DFT results

Compound; Space group; Case; Method; V/N [Å3/atom]; experiment
purple plague (AuAl2); -; uniaxial [001] strain of -1.6%; PBE; 18.5; unstrained AuAl2 (Fm-3m): volume 18.00 Å³/atom (diffraction)
ordered Sc0.8In0.2N; C2/m, #12; uniaxial [001] strain of +0.8%; PBEsol; 11.5; -
CuAu-ordered CuInS2; P-4m2; at 2 GPa; r²SCAN+D4; 20.5; CuInS2 (I-42d) at ambient pressure: volume 21.04 Å³/atom (diffraction)
AgSbF2Br2; P4mm, #99; -; PBE+D3(BJ); 21.1; -
Pt3NiGeSi3; Pm, #6; at 16 GPa; PET-OMat-S (machine-learned potential); 13.8; -
CsLiMoS4; F-43m, #216; -; r2SCAN; 40.3; -
Ir3AlPb2I2; Imm2; -; LDA; 23.3; -
HfZrCN; P3m1, #156; -; LDA; 12.2; -